GeSi$_{3}$O$_{8}$ (space group No. 71), -1.5% biaxial strain in the (010) plane by PET-OMat-S (machine-learned potential) (remark: without LO-TO splitting) → ω$_{max}$(Γ) 916 cm-1
B1 BaSe, +0.8% biaxial strain in the (001) plane by MACE-MPA-0 (machine-learned potential) (remark: without LO-TO splitting) → ω$_{max}$(Γ) 109 cm-1 [measured: unstrained BaSe (Fm-3m): highest zone-centre phonon = 100 cm⁻¹ (infrared reflection TO mode)]
Au$_{2}$ClI (space group No. 166) by PET-OMat-S (machine-learned potential) (remark: without LO-TO splitting) → ω$_{max}$(Γ) 141 cm-1
Mg3Sb2 (space group P-3m1), -2.25% biaxial strain in the (0001) plane, other dimensions held by PBEsol (remark: without LO-TO splitting) → ω$_{max}$(Γ) 259 cm-1
Sc$_{2}$GaN$_{3}$ (space group No. 164), -2.4% uniaxial strain along [11-20] by PET-MAD-S 1.6 (machine-learned potential) (remark: without LO-TO splitting) → ω$_{max}$(Γ) 710 cm-1
BiCuSeO (space group No. 129), at 7.5 GPa by PET-OMat-S (machine-learned potential) (remark: without LO-TO splitting) → ω$_{max}$(Γ) 448 cm-1
Mg$_{2}$STe (space group No. 156) by r2SCAN (remark: without LO-TO splitting) → ω$_{max}$(Γ) 350 cm-1
Ca$_{2}$TiRuO$_{6}$ (space group No. 123) by MACE-MPA-0 (machine-learned potential) (remark: without LO-TO splitting) → ω$_{max}$(Γ) 730 cm-1
Sn2InTaO6 (space group P4/mmm) by SevenNet-l3i5 (machine-learned potential) (remark: without LO-TO splitting) → ω$_{max}$(Γ) 764 cm-1
TaZrN$_{2}$ (space group No. 187) by PET-OMat-S (machine-learned potential) (remark: without LO-TO splitting) → ω$_{max}$(Γ) 551 cm-1